## N2H8AtCl in F-43m, at 6 GPa
PBEsol results
static dielectric constant: 6.9

## LuInGa2N4 in I-4, no. 82
r2SCAN results
static dielectric constant: 11.0

## rutile GeO2, -2.25% biaxial strain in the (110) plane
r2SCAN results
static dielectric constant: 12.3
measured: unstrained GeO2 (P42/mnm): static permittivity 14.5 (single crystal, in the basal plane, infrared reflectance)

## K2HfH6 in P-62m, no. 189, +1% biaxial strain in the (0001) plane
r2SCAN results
static dielectric constant: 7.0

## ZnHgSi2O6 in R3, no. 146
PBEsol results
static dielectric constant: 29.6

## LuF3 in P-3m1, no. 164
r2SCAN results
static dielectric constant: 10.2
measured: LuF3 (Pnma): static permittivity 16.11 (along c, 295 K, polarized infrared reflectance)

## SrCaNCl in R3m, no. 160
r2SCAN+D4 results
static dielectric constant: 12.9

## α-Bi2O3
r2SCAN results
static dielectric constant: 31.8
measured: static permittivity 18.2 (298 K, at 2 MHz)

## BaSrCdF6 in Imm2, no. 44
PBEsol results
static dielectric constant: 9.7

## Fr2AgBiCl6 in Fm-3m, no. 225
r2SCAN results
static dielectric constant: 10.3

## Cs2CdSeS in Ima2, no. 46
PBEsol results
static dielectric constant: 9.9

## Cs2AuScH6 in Cm
PBEsol results
static dielectric constant: 7.6

## Y2Tl2SSe3 in P3m1, no. 156
PBEsol results
static dielectric constant: 22.0

## ordered AlSb0.4As0.6 in Cm, no. 8
r2SCAN results
static dielectric constant: 11.0

## TaNO in I41md, no. 109, -0.75% biaxial strain in the (001) plane
PBEsol results
static dielectric constant: 31.7

## TaSbO5 in P4/n, no. 85
r2SCAN results
static dielectric constant: 19.2

## ordered Cs0.5Rb1.5Te in P-4m2, no. 115
PBEsol results
static dielectric constant: 6.1

## MgLi2SnTe4 in I-4, no. 82
PBEsol results
static dielectric constant: 9.2

## MgNb2S6 in C2/m, no. 12
r2SCAN results
static dielectric constant: 18.8

## SiS2 in P3221, no. 154
PBEsol results
static dielectric constant: 9.3

## Cd2Sb2O7 in C2/m, no. 12
PBEsol results
static dielectric constant: 11.3

## Mg2Cd2Se3Te in Pm, no. 6
PBEsol results
remark: doubtful
static dielectric constant: 9.2

## Al5P2Sb3 in Imm2
PBEsol results
remark: doubtful
static dielectric constant: 12.6

## B3N2P in I-4m2
PBEsol results
static dielectric constant: 9.9

## AgInC4N4 in P-43m
r2SCAN+D3(BJ)-ATM results
static dielectric constant: 3.5

## Sr2OsH6 in Fm-3m, no. 225
LDA results
static dielectric constant: 10.2

## Sn2O3 in R-3, no. 148
r2SCAN results
static dielectric constant: 8.5

## ZnGa2Se3S in Cm, no. 8
PBEsol results
remark: doubtful
static dielectric constant: 10.8

## SrCa2Bi2 in P-3m1, no. 164
PBEsol results
remark: doubtful
static dielectric constant: 15.5

## Rb2YSbTe4 in P2/m, on the lattice of K2YSbTe4
r2SCAN results
static dielectric constant: 26.3

## BaCdOS in P63mc, no. 186
r2SCAN results
static dielectric constant: 10.9

## NiAs-type BaO
PBEsol results
static dielectric constant: 26.5
measured: BaO (Fm-3m): static permittivity 32.8